Computed values

SiSn (P6$_{3}$/mmc) by PET-OMAD-S (machine-learned potential) → atomic volume 22.1 Å3/atom
Ge$_{2}$SiN$_{4}$ (P2$_{1}$/m), -1.5% biaxial strain in the (001) plane by LDA → atomic volume 11.1 Å3/atom
Cu$_{4}$SnSiO$_{8}$ (P2/m), +3% biaxial strain in the (001) plane by PBE → atomic volume 11.1 Å3/atom
wurtzite boron monoarsenide (P6$_{3}$mc), -2.4% biaxial strain in the (0001) plane by PBEsol → atomic volume 13.0 Å3/atom; vs expt.: unstrained BAs (F-43m): volume = 13.63 Å³/atom (diffraction)
InGaAl2Se6 (#146) by PBEsol → atomic volume 21.8 Å3/atom
CsCl-type caesium auride (Pm$\bar{3}$m), at 2 GPa by PET-OMAD-S+D3(BJ) (machine-learned potential) → atomic volume 30.0 Å3/atom; vs expt.: CsAu (Pm-3m) at ambient pressure: volume = 38.60 Å³/atom (293 K, diffraction)
HfMoO$_{4}$ (P2$_{1}$) by PET-OMat-S (machine-learned potential) → atomic volume 11.5 Å3/atom
niobium diarsenide (NbAs$_{2}$) (C2/m), -0.5% uniaxial strain along [100] by PBEsol → atomic volume 17.7 Å3/atom; vs expt.: unstrained NbAs2 (C2/m): volume = 18.01 Å³/atom (295 K, diffraction)
CSi$_{2}$O$_{6}$ (C222) by SevenNet-l3i5 (machine-learned potential) → atomic volume 11.8 Å3/atom
Mn$_{3}$Sn (P6$_{3}$/mmc), spins alternating (0001) planes by PBEsol → atomic volume 13.4 Å3/atom
lutetium orthoniobate (LuNbO$_{4}$) (P$\bar{4}$m2) by MACE-MPA-0 (machine-learned potential) → atomic volume 11.3 Å3/atom
NbMo (Cmm2), -0.5% biaxial strain in the (001) plane by PBEsol → atomic volume 16.2 Å3/atom